DFT results

When As$_2$Mo (C2/m) (uniaxial [001] strain of +3%) is calculated with r2SCAN meta-GGA, the a is 9.085 angstrom, the b-axis lattice constant is 3.300 angstrom, the lattice constant c is 7.970 angstrom, the density is 7.910 g/cm^3, the average nearest-neighbor distance ⟨d$_{NN}$⟩ is 2.538 angstrom and the shortest Mo nearest-neighbour distance is 2.581 angstrom. In experiments on As2Mo (C2/m), a = 9.064, b = 3.295, c = 7.715 Å (on the paper's own axes).
We ran PET-MAD-S 1.6 (machine-learned potential) on CsRbCaBr4 (I4mm) and found that its arithmetic mean of the Voigt and Reuss shear moduli is 6.65 GPa, its E$_{VRH}$ is 17.42 GPa, its elastic tensor component C$_{11}$ is 35.16 GPa, its elastic tensor component C$_{12}$ is 5.03 GPa, its elastic tensor component C$_{13}$ is 6.82 GPa and its elastic tensor component C$_{33}$ is 29.47 GPa.
When Cs2PbF6 (P-3m1) (at 1.5 GPa) is calculated with DFT-LDA, the volume is 17.2 Å^3/atom.
We ran MACE-MPA-0 (machine-learned potential) on AuNiSbSn (P3m1) and found that its volume is 20.7 Å^3/atom.
When GaTaO4 (F-43m) is calculated with HSE06 hybrid DFT, the theoretical bandgap energy is 6.37 eV. In experiments on GaTaO4 (P2/c), the band gap is 4.61 eV (powder, diffuse reflectance).
When chalcopyrite GeMgP$_2$ (P = 1.5 GPa) is calculated with MACE-MPA-0 (machine-learned potential), the volume is 21.9 Å^3/atom.
We ran RS-DDH on ordered TlI$_{0.5}$Cl$_{0.5}$ (Amm2) (under biaxial strain of -0.5% in the (001) plane) and found that its theoretical bandgap energy is 2.53 eV.
We ran r2SCAN meta-GGA on PbPdPt (C2/m) and found that its density is 15.29 g/cm^3, its average nearest-neighbor distance ⟨d$_{NN}$⟩ is 2.807 angstrom, its a is 9.894 angstrom, its b-axis lattice constant is 4.093 angstrom, its lattice constant c is 5.642 angstrom and its lattice angle β of the conventional cell is 104.7 degrees.
When Ba2As (I4/mmm) is calculated with r2SCAN+SOC, the DOS within ~0.4 eV of E$_F$ is 0.555 states/eV per atom.
When IrTi$_2$ (I4/mmm) is calculated with DFT (PBEsol), the ρ × λ (directional average) is 14.37 10⁻¹⁶ Ω m², the in-plane ρλ product is 12.40 10⁻¹⁶ Ω m², the ρλ product along [001] is 21.05 10⁻¹⁶ Ω m², the ν$_H$ is 0.275, the longitudinal wave velocity of the polycrystalline aggregate is 5.603 km/s and the polycrystalline shear wave velocity is 3.120 km/s.
We ran HSE06+D3(BJ) on AgS$_2$Sb (Pnma) and found that its m$_e$* is 0.34 m_0.
We ran MACE-MPA-0+D3(BJ) (machine-learned potential) on CsPbBr3 (R-3c) (remark: without LO-TO splitting) and found that its highest Γ-point phonon frequency is 154 cm^-1.
When B$_2$BrClO$_6$Sr$_4$ (P3m1) is calculated with DFT (PBEsol), the theoretical direct band gap is 3.279 eV.
When antifluorite Li$_2$O is calculated with HSE06 hybrid DFT, the theoretical bandgap energy is 6.60 eV. In the lab, Li2O (Fm-3m) shows a band gap of 8.0 eV (single crystal).
We ran r2SCAN meta-GGA on CsH$_6$RuY (F-43m) (remark: without LO-TO splitting) and found that its highest Γ-point phonon frequency is 1747 cm^-1.
We ran DFT (PBEsol) on CdHg$_2$S$_2$Se (R3m) and found that its bulk elastic modulus is 57 GPa.
When Ge$_2$LaNiRu (I-4m2) is calculated with MACE-MPA-0 (machine-learned potential), the arithmetic mean of the Voigt and Reuss shear moduli is 43.65 GPa, the E$_{VRH}$ is 112.3 GPa, the elastic tensor component C$_{11}$ is 144.9 GPa, the elastic tensor component C$_{12}$ is 45.06 GPa, the elastic tensor component C$_{13}$ is 73.77 GPa and the elastic tensor component C$_{33}$ is 114.6 GPa.
When Ga$_8$NP$_7$ (P-4m2) is calculated with r2SCAN+D4, the theoretical bandgap energy is 0.98 eV.
When GaIr$_2$Sc (Fm-3m) is calculated with r2SCAN meta-GGA, the lowest zone-center optical phonon frequency (negative if imaginary) is 156.4 cm^-1.
We ran evGW0@r2SCAN on ordered Cs$_{0.5}$Li$_{0.5}$I (P4/nmm) (uniaxial [001] strain of -3%) and found that its theoretical direct band gap is 6.488 eV.
When AgLa$_2$ (P4/mmm) is calculated with r2SCAN meta-GGA, the ρλ product along [001] is 24.43 10⁻¹⁶ Ω m².
When Ni2SiO4 (Fd-3m) (+1.5% biaxial strain in the (111) plane) is calculated with PBEsol+DMFT, the largest persistent d-electron local moment in the paramagnet is 1.885 μB and the highest instantaneous on-site magnetic moment of the d electrons is 1.915 μB.
When AsGa$_3$N$_3$Sb (Cm) is calculated with r2SCAN meta-GGA, the ⟨d⟩ from the Sb site to its 4 NNs is 2.340 angstrom.
We ran r2SCAN meta-GGA on Ag$_2$CaGa$_4$Y (Amm2) and found that its e-ph coupling constant is 0.286 and its electronic MFP λ$_e$ (T = 300 K) is 10.52 nm.